Calculated properties

Al2 Ga1 In1 N4 (P3m1, No. 156), superlattice period 1 + 1 / DFT (LDA) / cell volume per atom: 11.6 Å³ per atom
Co2 Ge1 Ni2 Si3 (Pm, No. 6) / MACE-MPA-0 (machine-learned potential) / cell volume per atom: 12.2 Å³ per atom
L21 Co$_2$FeSi / PET-OMat-S (machine-learned potential) / cell volume per atom: 11.1 Å³ per atom
Mo2 S1 Se2 Te1 (R3m, No. 160), superlattice period 2 + 2 / PBE+D3(BJ) / cell volume per atom: 20.1 Å³ per atom
CdAg (P-6m2), 3 + 3 superlattice / PET-MAD-S 1.6 (machine-learned potential) / cell volume per atom: 19.1 Å³ per atom; vs experiment: CdAg (Pm-3m): volume = 18.46 Å³/atom (diffraction)
Ba3 Bi2 Sr1 (Immm, No. 71) / optB88-vdW / cell volume per atom: 45.3 Å³ per atom
Mn1 Ni1 Se1 Te1 (P3m1, No. 156) / SevenNet-l3i5 (machine-learned potential) (remark: doubtful: it relaxed to a cell whose proportions differ from the given one's by over 8%) / cell volume per atom: 17.9 Å³ per atom
S3 Se1 W2 (P3m1, No. 156) / GFN1-xTB (tight binding) / cell volume per atom: 17.4 Å³ per atom
Ca3 Pb1 (Pm$\bar{3}$m, No. 221) / DFT-r2SCAN / cell volume per atom: 32.0 Å³ per atom
C1 Mo1 N1 Ta2 W1 (Pm, No. 6), superlattice period 1 + 1 / PET-MAD-S 1.6 (machine-learned potential) / cell volume per atom: 12.9 Å³ per atom
SrCaNCl (R3m) / DFT-PBE / cell volume per atom: 21.3 Å³ per atom
TiTaWVC2 (Pm), 1 + 1 superlattice / DFT-PBE / cell volume per atom: 12.6 Å³ per atom
Pd (Fm-3m) / DFT-r2SCAN / cell volume per atom: 15.0 Å³ per atom; vs experiment: volume = 14.75 Å³/atom (diffraction)
Ge1 Se4 V1 (P$\bar{3}$m1, No. 164), superlattice period 1 + 1 / PBE+D3(BJ) / cell volume per atom: 20.6 Å³ per atom
chalcopyrite copper gallium diselenide (I$\bar{4}$2d, No. 122) / DFT-PBE / cell volume per atom: 22.6 Å³ per atom; vs experiment: volume = 21.76 Å³/atom (293 K, diffraction)
NiAgCu2 (I4/mmm) / DFT-PBEsol / cell volume per atom: 12.4 Å³ per atom
Al4 As1 P2 Sb1 (I$\bar{4}$, No. 82) / GFN1-xTB (tight binding) / cell volume per atom: 22.1 Å³ per atom
Co1 Cu2 Ni1 (P2/m, No. 10), superlattice period 1 + 1 / DFT-PBE / cell volume per atom: 11.4 Å³ per atom
Ce1 La1 Se2 Ta2 (P4mm, No. 99) / MS2 / cell volume per atom: 25.3 Å³ per atom
As1 Ga2 In2 P2 Sb1 (P3m1, No. 156), superlattice period 2 + 2 / PET-MAD-S 1.6 (machine-learned potential) / cell volume per atom: 25.7 Å³ per atom
Ag1 Al1 Cu3 Ni2 Sn1 (Pmm2, No. 25), superlattice period 1 + 1 / DFT-r2SCAN / cell volume per atom: 13.3 Å³ per atom
MoWO6 (P4mm), 1 + 1 superlattice / DFT-r2SCAN / cell volume per atom: 14.0 Å³ per atom
ZrBr$_4$ (zirconium tetrabromide) (P2/c, No. 13) / PBE+D3(BJ) / cell volume per atom: 32.3 Å³ per atom
4H hexagonal silver / PET-MAD-S 1.6 (machine-learned potential) / cell volume per atom: 17.5 Å³ per atom; vs experiment: volume = 18.04 Å³/atom (diffraction)
CoCuAs2P2 (P1), 4 + 4 superlattice / DFT-PBE / cell volume per atom: 16.1 Å³ per atom
Hg4 S1 Se2 Te1 (P3m1, No. 156), superlattice period 1 + 1 / DFT-PBEsol / cell volume per atom: 29.5 Å³ per atom
Sn2SiGe (P2/c), 2 + 2 superlattice / PET-OMAD-S (machine-learned potential) / cell volume per atom: 27.6 Å³ per atom
Ge4 Mo1 Si4 W1 Zr2 (Pmc2$_1$, No. 26), superlattice period 2 + 2 / DFT-PBE / cell volume per atom: 15.9 Å³ per atom
alpha-Zr (P63/mmc) / revPBE / cell volume per atom: 23.8 Å³ per atom; vs experiment: volume = 23.28 Å³/atom (diffraction)
cubic STO / DFT-PBE / cell volume per atom: 12.3 Å³ per atom; vs experiment: volume = 11.91 Å³/atom (diffraction)
Co1 Pd1 Si2 (Pmmn, No. 59) / optB88-vdW / cell volume per atom: 13.3 Å³ per atom
Al1 P1 S1 Zn1 (R3m, No. 160) / BLYP / cell volume per atom: 21.8 Å³ per atom